Computed values

PBE predicts that a neutral Al vacancy (V(Al)) (site 4 of 4) in InAl₂N₃ [P3m1] (36-atom cell) (remark: doubtful: the moment doesn't fit the electron count, so bands are partly filled on this k-mesh) has a cell spin magnetic moment of 2.75 Bohr magnetons and a largest single-site spin moment (m_max) of 0.399 Bohr magnetons.
PBE predicts that the lutetium nitride(0 0 1) surface [Fm3̄m] (11.9 Å film) has an ionization potential of 3.32 eV.
MACE-MPA-0 (machine-learned potential) gives Zn₆S₂SeTe₃ [P3m1] a ΔEf of -0.58 eV atom⁻¹.
LDA gives the ordered Zr₀.₅Ti₀.₅N(1 1 0) surface [P4/mmm] (6.6 Å film) a surface energy of 1.66 J m-2.
PBE predicts that a neutral Sn vacancy (V(Sn)) in SnSi₂ [Cm] (30-atom cell) has a mean outward NN displacement Δr around the defect of -0.385 Å and a maximum host-atom displacement of 0.680 Å.
PBEsol predicts that In₃GaSbP₃ [Amm2] has an arithmetic mean of the Voigt and Reuss shear moduli of 31.54 GPa, an E_Hill of 81.00 GPa, a highest Gamma-point phonon wavenumber of the calculated cell of 322.4 cm⁻¹, a ΔE_mix vs. Amm2 In₃GaSb₄ and Amm2 In₃GaP₄ of 16.02 meV atom⁻¹, a Hill-averaged Poisson ratio of 0.284 and an estimated Vickers hardness (empirical correlation) of 4.763 GPa.
revPBE gives the (110) surface of B2 HfRu [Pm-3m] (9.1 Å film) a calculated bandgap energy of 0.00 eV.
PBEsol gives a neutral Ta interstitial (Taᵢ) in Hf₂ZrTaO₈ [Amm2] (24-atom cell, from the pure elements) a defect formation energy of 4.30 eV.
r²SCAN predicts that the (010) surface of BeHgZnTe3 [Cm] (6.4 Å film) has an ionization potential of 5.44 eV.
r²SCAN gives an ultrathin sheet of TiSnSe₄ [Pmn2₁] (2 layers) a density of states N(E) averaged over approximately EF ± 0.2 eV of 0.211 states/eV per atom.
PBE+D3(BJ) gives CaMgCl₄ [C2/m] a bulk modulus B of 19 GPa.
When the (100) surface of Ga2O3 (C2/m) is measured, the electron affinity is 4 eV (single crystal, (100) face, photoemission spectroscopy). RPBE+D3 gives the monoclinic gallium oxide(1 0 0) surface (17.7 Å film) an electron affinity χ of 4.22 eV.
PBEsol gives the Ni₃Al₄(0 0 1) surface [C2/m] (13.5 Å film) a surface energy of 1.63 J m-2.
r²SCAN gives a neutral Si vacancy in zinc-blende SiGe [F-43m] (32-atom cell) a mean outward NN displacement Δr around the defect of -0.093 Å and a maximum host-atom displacement of 0.093 Å.
r²SCAN+D3(BJ) gives Ga₈Te₄Se₃S [P3m1] a calculated bandgap energy of 0.49 eV.
PBE+D3 gives the (110) surface of GeSiO4 [I41md] (4.3 Å film) an ionization potential of 8.67 eV.